Computed values

compound, space group, system, theory, remark, atomic volume [Å^3/atom], lab value
diantimony pentoxide, C2/c, -, TM, -, 11.5, volume 11.37 Å³/atom (diffraction)
In3B2As5, Imm2, +1.5% biaxial strain in the (100) plane, DFT (r2SCAN), -, 22.1, -
Co3Cu, P-6m2, -0.8% biaxial strain parallel to (0001), PET-OMat-S (machine-learned potential), -, 10.9, -
Be4FeGe, F-43m, -, LAK, -, 8.9, -
Cd3Hg2Se2Te3, Cm, -, Stillinger-Weber (force field), -, 31.4, -
Y2CuAgO4, P-6m2, -, hybrid DFT (HSE06), -, 15.9, -
WNb2Pt, Amm2, -, BEEF-vdW, -, 17.0, -
NaMgAsO4, I-4, -, DFT-PBEsol, -, 15.3, -
CsRbIn2Br4, C2, "C2-type order, 100% pairs of dissimilar atoms", PET-MAD-S 1.6 (machine-learned potential), -, 40.4, -
zirconium(IV) molybdate, C2/m, -, r2SCAN+D3(BJ), -, 14.5, ZrMo2O8 (C2/c): volume 13.00 Å³/atom (diffraction)
Y2ScAlN4, C2/m, -, DFT (r2SCAN), -, 12.3, -
Ru6CoNi3, P4mm, -, PET-OMat-S (machine-learned potential), -, 12.6, -
BaBiS3, Pm-3m, -, LAK, -, 29.2, -
Na2RbAsF6, Fm-3m, -, DFT (LDA), -, 18.2, -
Ga3AlTeSe3, P3m1, P = 2 GPa, PET-OMAD-S+D3(BJ) (machine-learned potential), -, 23.2, -
Pd5Ag2Cu2Sn3, Imm2, -2.4% strain applied along the [001] axis, PET-OMat-S (machine-learned potential), -, 16.6, -
Nb3P2, P4/mbm, -, DFT (r2SCAN), -, 15.5, -
C16H16N2Te4, P-1, -, rVV10, -, 12.2, -
Au7Ge, Fm-3m, -, DFT (r2SCAN), -, 17.7, -
CuHg2GaSe3S, Cc, -, MACE-MPA-0 (machine-learned potential), -, 25.6, -
Bi3SbSTe5, R3m, -, PET-OMat-S+D3(BJ) (machine-learned potential), -, 31.9, -
ScTaS4, P2/m, -, DFT (LDA), -, 19.2, -
FeCo2Rh, I-4m2, -, hybrid DFT (HSE06), doubtful: it relaxed to a cell whose proportions differ from the given one's by over 8%, 12.7, -
WTa2Si2C5, R3m, -, DFT (r2SCAN), -, 12.4, -